Computed values

Rb2InSn3O8 [R-3m, rhombohedral] by r2SCAN → mean atomic volume 18 Å³ per atom
Ca2ZnMoN4 [I-4, tetragonal] by HSE06 → calculated smallest valence-to-conduction band separation at the same k-point 3.79 eV
LuAgSe2 [P-42_1m, tetragonal] by r2SCAN → electron effective mass 0.48 m₀
NaHS·H2O [C2/m, monoclinic] by rev-vdW-DF2 → density 1.36 g cm⁻³, energy relative to the most stable decomposition products -3 meV per atom
Ba2AgPI2 [P6_3/mmc, hexagonal] by HSE06 → calculated band gap 1.8 eV
CuSe2 [Pnnm] by r2SCAN → density 6.27 g cm⁻³, energy relative to the most stable decomposition products -7 meV per atom, cohesive energy (E_coh) 3.12 eV atom⁻¹, DOS at EF 0.47 per eV per atom
LuAc2AlO6 [Fm-3m, cubic] by r2SCAN → high-frequency dielectric constant 4.41, lowest optical phonon frequency at Γ -176 cm-1, ω_max(Γ) with LO–TO splitting 776 cm-1
LaSbTe [Pnma, orthorhombic] by r2SCAN+D4 → mean atomic volume 31 Å³ per atom
KPt2Si2 [P4/nmm] by r2SCAN → density 8.77 g cm⁻³, energy relative to the most stable decomposition products 133 meV per atom, cohesive energy (E_coh) 4.86 eV atom⁻¹, DOS at EF 0.48 per eV per atom
V2Pd [Fmmm], wavelength: 633, thickness: 10 by PBEsol, from the optical spectrum → conduction-electron plasma energy 4.98 eV
K5LiSb2 [P6_3/mmc, hexagonal], gap: HSE06, wavelength: 589, thickness: 50 by an independent-particle absorption spectrum (r2SCAN, shifted to HSE06's gap) → calculated absorption onset relative to the band gap 0.30 eV, n(589 nm) 3.19, 589 nm birefringence 0.749
SrSnO3 [Imma, orthorhombic] by a calculation of effective masses (r2SCAN on HSE06's structure, without spin-orbit coupling) → hole effective mass in the lightest direction 1.40 m₀, largest principal effective mass of holes 2.89 m₀, vertical energy spacing from the valence band edge to the next band below 0.54 eV, closest approach in energy of the next band to the lowest conduction band in the vicinity of the CBM 3.74 eV, minimum energy spacing between the highest and second-highest valence bands near the band edge 0.15 eV
LiSn [Pm-3m, cubic] by r2SCAN+rVV10, for the best-conducting or the mean polarisation → Epl of the lowest plasmon mode (best-conducting or average polarization) 13.82 eV
RaPdF6 [R-3, rhombohedral] by r2SCAN → magnetic moment per atom 0.0 μB/atom
CsCu2Br3 [Cmcm, orthorhombic] by r2SCAN → mean atomic volume 29 Å³ per atom [lab value: volume = 29.52 Å³/atom (diffraction)]
AgScP2S6 [P-31c, trigonal] by HSE06+D3 → calculated band gap 3.0 eV
ZnHf4N3 [P6_3/mmc, hexagonal] by the learned potential PET-MAD, at its own relaxed structure and not DFT's → mean atomic volume of the MLFF-optimized structure 13.47 Å³ per atom, E_f (MLIP energies, MLIP-relaxed geometries) -1.454 eV atom⁻¹, energy relative to competing phases from a machine-learning potential at its own optimized geometries 56 meV per atom
Sm3SbO7 [Amm2, orthorhombic] by r2SCAN, for one domain at 0 K → absolute value of the piezoelectric charge constant d33 along the c axis 41.6 pC/N
TaNbNF7 [Ima2, orthorhombic] by r2SCAN+rVV10 → magnetic moment per atom 0.0 μB/atom
NaSnBr3 [P6_3, hexagonal] by DD-r2SCANH with spin-orbit coupling → calculated band gap 3.2 eV
MgCuAl [Pnma, orthorhombic] by LDA → mean atomic volume 15 Å³ per atom
TiCuSb [F-43m] by r2SCAN+rVV10 → density 6.95 g cm⁻³, energy relative to the most stable decomposition products 256 meV per atom, cohesive energy (E_coh) 4.08 eV atom⁻¹, DOS at EF 0.82 per eV per atom
Ho2Sb3Te [P4mm, tetragonal] by r2SCAN+rVV10 → transport spin polarisation Pt (negative for minority spin) 0.0 %, rms Fermi velocity 6.34 10⁵ m/s, minimum plasma frequency over all directions 2.26 eV, resistivity × mean free path (ρλ) 19.1 10⁻¹⁶ Ω m², ρλ along the best axis 14.5 10⁻¹⁶ Ω m², (ρλ)_max (worst axis) 52.8 10⁻¹⁶ Ω m²
MgTiO2(OH)2 [Pm, monoclinic] by r2SCAN → energy gain from the polar distortion 58.5 meV per atom, energy barrier for polarization reversal 58.5 meV per atom
ThTl3 [Pm-3m, cubic] by PBEsol → logarithmic average phonon frequency ω_log 8.0 meV, intrinsic London penetration depth 36 nm, clean-limit coherence length 5239 nm, twice the first moment of the Eliashberg function α²F(ω) 33 meV²
PdPtSn2 [P-3m1] by r2SCAN → ρ(300 K) for 8 nm × 8 nm wire from r2SCAN 16.2 μΩ-cm
KBi2O2F3 [P4/nmm, tetragonal] by r2SCAN → mean atomic volume 16 Å³ per atom
Ba2BiRhO6 [Fm-3m, cubic] by r2SCAN → magnetic moment per atom 0.2 μB/atom
Ge2ICl3 [Cm, monoclinic], gap: HSE06, wavelength: 589, thickness: 500 by r2SCAN with spin-orbit coupling, by independent particles and with the shift to HSE06's gap, at long wavelengths → static refractive index (independent-particle approximation with spin-orbit coupling) 2.14, static-limit birefringence Δn(0) at the independent-particle level (SOC included) 0.517
LaSbS [Imm2, orthorhombic] by r2SCAN → density 6.06 g cm⁻³, cohesive energy (E_coh) 4.96 eV atom⁻¹, DOS at EF 0.037 per eV per atom
PtBeZn [P4/nmm, tetragonal] by r2SCAN → mean atomic volume 12 Å³ per atom
PdAuSb2 [P-3m1, trigonal] by anisotropic Eliashberg theory in PBEsol → Tc (aniso. Eliashberg) 0.9 K